First-principles data

With Boltzmann equation in r2SCAN+U, we obtain for LaGdTi2O7 [P21] (temperature: 300) (remark: without scattering by spins) an average κ_lat (r2SCAN+U, 300 K) of 2.95 W m⁻¹ K⁻¹, a lowest directional κL at 300 K (r2SCAN+U, phonon BTE) of 2.08 W m⁻¹ K⁻¹ and a ratio of κph along the most conductive direction to that along the least conductive (300 K, Boltzmann equation, r²SCAN+U) of 1.75.

With r²SCAN, we obtain for the (100) facet of SrLa2O4 [Fd-3m] (remark: may be polar) a surface energy per unit area of 1.12 J m⁻².

Calculations on LiBiTe2 [Fdd2] with r2SCAN+rVV10 yield a net spin moment of 0.00 μ_B/atom.

With r2SCAN+rVV10, we obtain for LiTaFeGe [F-43m] a net spin moment of 0.00 μ_B/atom.

Calculations on MgNiMnF6 [P42nm] (temperature: 300, mass of: Mg, mass: 57.0) with Boltzmann equation in r2SCAN+U, with Mg's mass set to 57 (remark: without scattering by spins) yield a lattice thermal conductivity along the b axis at 300 K (BTE, r2SCAN+U) with the atomic mass of one element modified of 7.84 W m⁻¹ K⁻¹ and a lattice thermal conductivity along the c axis at 300 K (BTE, r2SCAN+U, one element's mass altered) of 10.88 W m⁻¹ K⁻¹.

Calculations on Pd2Cu5Be5 [P4/nmm] with r2SCAN, for the best-conducting or the mean polarisation (remark: above a zero of ε1 at 4.08 eV that is too damped to count) yield an energy of the first plasmon for the polarisation of highest conductivity or averaged over polarisations of 16.04 eV.

With r²SCAN, we obtain for magnesia [P63/mmc] a formation energy of -2.96 eV per atom. In the lab, MgO (Fm-3m) shows a formation enthalpy of -601.7 kJ/mol (298.15 K, coarse-grained).

With r2SCAN+U, we obtain for K2BaNi3O6 [P-1] a mean atomic volume of 15.4 Å³/atom.

Calculations on SrHg3Ti4O12 [P63/mcm] with HSE06 yield a theoretical smallest direct band-gap energy Eg,dir of 3.06 eV.

Calculations on Sr2Ru2O7 [Cmc21] with r2SCAN, with HSE06's ε∞ yield a highest phonon frequency at Γ with the non-analytical term correction of 821 cm⁻¹ and a maximum principal refractive index n_max of 2.72.

With r²SCAN, we obtain for ScTi3N4 [Pm-3m] a net spin moment of 0.00 μ_B/atom.

With r2SCAN+rVV10, we obtain for Hg2GeSe4 [P-42m] a mean atomic volume of 27.4 Å³/atom. As measured, Hg2GeSe4 (I-4) has a volume of 25.87 Å³/atom (150 K, diffraction).

With r²SCAN, we obtain for RbCo4Te4 [C2/m] a formation energy of -0.20 eV per atom.

Calculations on Sc5As4Te [Immm] with Ziman's formula (on r2SCAN's electron-phonon coupling, with PBEsol's spin-orbit correction) yield a d ln ρe-ph/dT at T = 300 K (r2SCAN, SOC-corrected where applicable) of 0.381 % per K.

Calculations on Zr2CuSb3 [P-4m2] with r²SCAN yield a net spin moment of 0.00 μ_B/atom.

Calculations on magnesium orthogermanate [Imma] with HSE06 yield a theoretical smallest direct band-gap energy Eg,dir of 5.06 eV. Measurements on Mg2GeO4 (spinel, Fd-3m) find an optical gap of 5.1 eV (film, spectroscopic ellipsometry).

With r2SCAN with independent particles and HSE06's gap, at long wavelengths, we obtain for CuSbTeSe [P63mc] a long-wavelength birefringence in the independent-particle approximation of 0.727 and a static refractive index in the independent-particle approximation of 4.68.

With r2SCAN, on the structure from HSEsol, of the electrons alone, at long wavelengths, we obtain for CdZnP4 [P41] a refractive index n (r2SCAN) of 3.002 and a birefringence Δn (r2SCAN) of 0.110.

With an optimally tuned hybrid (PBE-based, with a spin-orbit correction), we obtain for 3R-tungsten(IV) selenide a theoretical smallest vertical gap minus fundamental gap at the optimally tuned hybrid level of 0.37 eV.

Calculations on MgTe8 [C2] with r2SCAN+rVV10 yield a formation energy of -0.17 eV per atom.

With r²SCAN, we obtain for the (111) surface of Ta4ZnGaC [F-43m] a surface energy per unit area of 2.31 J m⁻².

With r²SCAN, we obtain for Rb2Pt [Fm-3m] an incompressibility of 15 GPa.

Calculations on ordered Mg0.75Zn0.25S [P-43m] with r²SCAN yield a formation energy of -1.47 eV per atom.

With Boltzmann equation in the hybrid HSE06, we obtain for Ag2NiTeO6 [R3] (temperature: 300) a HSE06-BTE ⟨κl⟩ at 300 K of 2.60 W m⁻¹ K⁻¹, a phonon thermal conductivity κph in the direction where it is lowest, from the Boltzmann equation with HSE06 at 300 K of 1.12 W m⁻¹ K⁻¹, a HSE06 Boltzmann-transport lattice thermal conductivity anisotropy (highest/lowest direction) at 300 K of 2.99, a mean fractional phonon linewidth ⟨Γ/ω⟩ at T = 300 K from HSE06 of 2.4 % and a HSE06 coherence fraction κC/(κP + κC) at 300 K of 8.00 %.